Simulation summary

Formula  Space group  Case  Functional  Result  expt.
hafnium titanium vanadium nitride (Hf2TiV2N5)  R3m  -  PBEsol  length of lattice vector a 3.059 Å; c 36.44 Å  -
V7Rh  I4/mmm  Mo substituting for V (next to 1 Rh and 13 V), 1 in 28  r2SCAN  length of lattice vector a 4.216 Å; c 11.93 Å; average distance from the impurity site to the 14 nearest atoms 2.758 Å; volume change per atom 0.621 %  -
germanium monotelluride (GeTe)  P4/m  Au_{Ge} (5-fold site), 1 in every 16 substituted  r2SCAN  length of lattice vector a 11.43 Å; c 3.984 Å; average distance from the impurity site to the 5 nearest atoms 3.093 Å; volume change per atom -0.132 %  -
Mg-Au compound Mg7Au  Fm-3m  -  r2SCAN  length of lattice vector a 8.716 Å  -
niobium gallium selenide (NbGa5Se9)  P1  middle impurity pair  HSE06  length of lattice vector a 8.914 Å; lattice parameter b 8.914 Å; c 10.94 Å; shortest Nb···Nb pair distance d_min 5.468 Å  -
Mg3In2Ge3N8  P-4  -  HSE06  length of lattice vector a 4.725 Å; c 9.042 Å  -
Sc-Pt-Zn compound ScPt6Zn  P4/mmm  Cd_{Zn}, 1 in every 4 substituted  r2SCAN  length of lattice vector a 3.954 Å; c 7.886 Å; average distance from the impurity site to the 12 nearest atoms 2.818 Å; volume change per atom 1.071 %  -
La-Ag-Cu compound LaAgCu  C2/m  -  r2SCAN  length of lattice vector a 10.27 Å; lattice parameter b 4.310 Å; c 7.368 Å; ρ_calc 7.803 g/cm3; average nearest-neighbor distance 2.738 Å; conventional unit-cell parameter β 125.9 degrees  -
tungsten digermanide (WGe2)  Pnma  -  r2SCAN  length of lattice vector a 6.379 Å; lattice parameter b 3.467 Å; c 8.539 Å; ρ_calc 11.57 g/cm3; average nearest-neighbor distance 2.590 Å; minimum atomic pair distance r_min 2.528 Å  a = 6.399, b = 3.445, c = 8.544 Å (ICSD cell quoted in a database entry, on the paper's own axes); WGe2 (MoSi2 type, I4/mmm): density = 12.1 g/cm³ (X-ray density, Ge-rich limit of homogeneity range, X-ray powder diffraction)
ordered ZnS0.6Te0.4  R3m  P_{S} (site 3 of 3), 1 in every 12 substituted  r2SCAN  length of lattice vector a 3.998 Å; c 49.64 Å; average distance from the impurity site to the 4 nearest atoms 2.301 Å; volume change per atom -0.484 %  -
Ba-Mg-Bi compound Ba2MgBi2  C2/c  Au_{Mg}, 1 in every 6 substituted  r2SCAN  length of lattice vector a 10.37 Å; lattice parameter b 14.65 Å; c 7.207 Å; average distance from the impurity site to the 4 nearest atoms 2.973 Å; volume change per atom -0.522 %  -
In2Ga3P3Sb2  Cm  -  r2SCAN  length of lattice vector a 7.217 Å; lattice parameter b 4.167 Å; c 17.34 Å  -
K2ScInO4  P2/m  P substituting for O (next to 2 In and 1 Sc), 1 in 16  HSE06  length of lattice vector a 5.748 Å; lattice parameter b 3.291 Å; c 6.583 Å; average distance from the impurity site to the 3 nearest atoms 2.570 Å; volume change per atom 5.299 %  -
infinite-layer SrCuO2  P4/mmm  Sb_{Cu}, x_Sb = 12.5%  r2SCAN  length of lattice vector a 3.953 Å; c 3.461 Å; average distance from the impurity site to the 4 nearest atoms 2.057 Å; volume change per atom 2.789 %  -
gallium orthoniobate (GaNbO4)  C2/m  Sn_{Ga}, 1 in every 6 substituted  r2SCAN  length of lattice vector a 12.58 Å; lattice parameter b 3.815 Å; c 6.678 Å; average distance from the impurity site to the 6 nearest atoms 2.051 Å; volume change per atom 2.090 %  -
VGa3  I4/mmm  Sn substituting for Ga (site 2 of 2), 1 in 27  r2SCAN  length of lattice vector a 3.722 Å; c 8.444 Å; average distance from the impurity site to the 12 nearest atoms 2.815 Å; volume change per atom 1.642 %  -